When the (010) surface of K2PtS2 [Immm] (13.7 Å film) is calculated with GGA-PBE, the ionization potential (IP) is 3.96 eV. We ran HSE on a sheet of ordered InSe₀.₅Te₀.₂₅S₀.₂₅ (remark: doubtful) and found that its ionization potential (IP) is 6.25 eV. When the (11-20) surface of SbAs [R3m] (14.2 Å film) is calculated with r²SCAN, the ionization potential (IP) is 4.75 eV. When the (11-20) surface of CaHfO2F2 [R3m] (7.4 Å film) is calculated with GGA-PBE, the ionization potential (IP) is 5.68 eV. We ran r2SCAN+rVV10 on a sheet of monoclinic ordered Hf₀.₅Zr₀.₅S₂ [C2/m] (2 layers thick) and found that its ionization potential (IP) is 6.74 eV. Experiment gives SnO2 (rutile, P42/mnm) an ionisation energy of 8.5 eV. We ran LAK on scrutinyite-type stannic oxide(001) (film thickness 7.9 Å) and found that its ionization potential (IP) is 7.54 eV. When a (110) film of Ca₂SrF₆ (roughly 10 Å in thickness, a {111} face of the cubic parent, outermost fluorine substituted with bromine) is calculated with r²SCAN, the ionization potential (IP) is 7.95 eV. We ran GGA-PBE on a sheet of AlInCdS₄ (remark: doubtful) and found that its ionization potential (IP) is 5.28 eV. When t-zirconium dioxide(100) (film thickness 12.7 Å) is calculated with LDA, the ionization potential (IP) is 5.92 eV. When a (110) film of gallium(III) nitride (GaN) (around 8 Å in thickness) is calculated with LAK, the ionization potential (IP) is 6.01 eV. When monoclinic ordered Ge₀.₅Si₀.₅O₂(010) [Cc] (film thickness 13.3 Å) is calculated with GGA-PBE, the ionization potential (IP) is 7.45 eV. When a sheet of 2H-cadmium(II) iodide (4 layers thick) is calculated with PBE+D3(BJ), the ionization potential (IP) is 6.23 eV. When SnS2 (P-3m1) is measured, the ionisation energy is 6.54 eV. We ran LDA on a sheet of 4H-SnS2 [P63mc] (1 layer) and found that its ionization potential (IP) is 6.93 eV. In experiments on SrSnO3 (Pnma), the ionisation energy is 8.024 eV (film, 11 nm, in situ UPS). When the (001) surface of orthorhombic SrSnO3 [Pnma] (8.7 Å film) is calculated with PBE+D3, the ionization potential (IP) is 5.99 eV. We ran GGA-PBE on the (11-20) surface of GaAlNAs [R3m] (7.1 Å film) and found that its ionization potential (IP) is 4.84 eV. Experiment gives NaCl (Fm-3m) an ionisation energy of 8.54 eV (photoelectric threshold). We ran GGA-PBEsol on the (001) surface of rock-salt NaCl [Fm-3m] (14.0 Å film) and found that its ionization potential (IP) is 6.69 eV. When a (0001) film of silicon nitride (Si₃N₄) (around 7 Å in thickness) is calculated with GGA-PBE, the ionization potential (IP) is 5.77 eV. As measured, SiO2 (amorphous) has an ionisation energy of 9.4 eV. When α-cristobalite silicon dioxide(001) (film thickness 7.1 Å) is calculated with r²SCAN, the ionization potential (IP) is 8.44 eV. We ran HSE06@PBE on monoclinic Zn₃STe₂(010) [Cm] (film thickness 6.3 Å) and found that its ionization potential (IP) is 5.79 eV. We ran GGA-PBEsol on the V_S× defect (next to 4 Bi and 2 Sb) in a sheet of Bi₃SbS₃Te₃ (supercell of 20 atoms) (remark: doubtful) and found that its ionization potential (IP) is 5.04 eV. When the (010) surface of Ga2AlN3 [Imm2] (9.5 Å film) is calculated with HSE06@PBE, the ionization potential (IP) is 6.77 eV. We ran HSE on monoclinic hafnia(010) (film thickness 5.2 Å) and found that its ionization potential (IP) is 4.84 eV. We ran PBE+D3 on a sheet of InSbSe₂Te (remark: doubtful) and found that its ionization potential (IP) is 5.10 eV. When a sheet of Al4TeSeS2 is calculated with GGA-PBEsol (remark: doubtful), the ionization potential (IP) is 5.45 eV.